Calculated properties

According to MVS, RuMn3Ti4 (Pmmm, no. 47) ((001) in-plane biaxial strain of -1.6%) (remark: doubtful) has a net spin moment of 0.34 μB per atom.
According to TASK, Co6TiSi4 (P-6m2) (at 8 GPa) has a computed band gap of 0.00 eV.
According to DFT-PBEsol, zinc orthovanadate (C2/m, no. 12) has a lowest optical phonon frequency at Γ (imaginary shown as negative) of 81.59 cm-1, a mean high-frequency relative permittivity of 4.436 and an isotropically averaged refractive index n(λ → ∞) of 2.106.
At the HSE03 level, CsCl-type uranium monobismuthide shows a net spin moment of 1.60 μB per atom.
According to DFT-r2SCAN, Na2CuSbS4 (Amm2) (+1.5% biaxial strain in the (001) plane) has a cell parameter a of 4.318 Å, a lattice parameter b of 7.894 Å, a c-axis length of 11.87 Å, a volumetric mass density of 2.950 g/cm3, an average nearest-neighbor distance ⟨dNN⟩ of 2.446 Å and a shortest Cu nearest-neighbour distance of 2.302 Å.
At the DFT-PBEsol level, Sn2Ba3O7 (Cmmm, no. 65) ((100) in-plane biaxial strain of -1.6%) shows a ΔE vs. the undeformed cell of 3.818 meV/atom and a ⟨σ∥⟩ (tension positive) of -2.292 GPa.
According to optB88-vdW, Sn2Pb4S3Se3 (Cm, no. 8) has an atomic volume of 28.9 Å^3/atom.
According to DFT-PBEsol, Tl3AsS3 (R3m) (remark: without LO-TO splitting) has a highest phonon wavenumber at q = 0 (without LO–TO splitting) of 343 cm-1. Experimentally, it has a highest zone-centre phonon of 357 cm⁻¹ (powder, 77 K, infrared absorption).
According to DFT (LDA), MnV2S4Se2 (P3m1, no. 156) has a net spin moment of 0.21 μB per atom.
At the DFT (LDA) level, SnSi2 (Pm, no. 6) (remark: doubtful: it includes the strain energy of another functional's geometry) shows a formation enthalpy of 0.12 eV atom⁻¹.
At the MGGAC level, C10H12N2O8Te2 (P-1, no. 2) shows an average electron effective mass of 2.04 mₑ.
According to SCAN, Mg3VIr4 (R-3m) (remark: doubtful: it includes the strain energy of another functional's geometry) has a formation enthalpy of -0.55 eV atom⁻¹.